Computed values

When rhombohedral Hf2Ti2Cr3N7 (space group #160) is calculated with r2SCAN meta-GGA (remark: doubtful), the lattice constant a is 3.070 Å and the unit-cell parameter c is 50.74 Å.
We ran r2SCAN meta-GGA on tetragonal FePd6Al (space group #123) and found that its lattice constant a is 5.468 Å and its unit-cell parameter c is 3.864 Å.
We ran DFT (PBEsol) on Fe5Co2Pd2Ni (space group P4/mmm) and found that its lattice constant a is 2.649 Å and its unit-cell parameter c is 16.88 Å.
When tetragonal Y2BiO2 (space group #139) is calculated with DFT (PBEsol), the lattice constant a is 3.835 Å and the unit-cell parameter c is 13.34 Å. Experiment gives it a = 3.873, c = 13.247 Å (powder).
When a chlorine substitutional on selenium (ClSe) (site 2 of 7) in monoclinic GeGa4Se7 (space group #7) (substituted fraction x = 1/28) is calculated with r2SCAN meta-GGA, the lattice constant a is 7.664 Å, the unit-cell parameter b is 6.784 Å, the unit-cell parameter c is 13.08 Å, the average distance from the dopant site to its 3 nearest neighbors is 2.551 Å and the relative change in mean atomic volume is 1.139 %.
When orthorhombic RbCu2VS4 (space group #40) is calculated with HSE06 hybrid DFT, the lattice constant a is 7.525 Å, the unit-cell parameter b is 18.60 Å and the unit-cell parameter c is 5.443 Å. Measurements on it find a = 7.382, b = 18.187, c = 5.413 Å (293 K, diffraction, on the paper's own axes).
We ran DFT (PBEsol) on hexagonal InScO3 (space group #194) and found that its lattice constant a is 3.431 Å, its unit-cell parameter c is 12.54 Å, its density is 5.399 g/cm3, its average nearest-neighbor distance ⟨d_NN⟩ is 2.082 Å and its shortest interatomic contact is 1.981 Å.
We ran r2SCAN+D3(BJ) on Hf2SnS5Se (space group Cm) and found that its lattice constant a is 13.55 Å, its unit-cell parameter b is 3.660 Å, its unit-cell parameter c is 8.791 Å, its density is 5.654 g/cm3, its average nearest-neighbor distance ⟨d_NN⟩ is 2.553 Å and its angle between the a and c axes of the conventional cell is 105.6 °.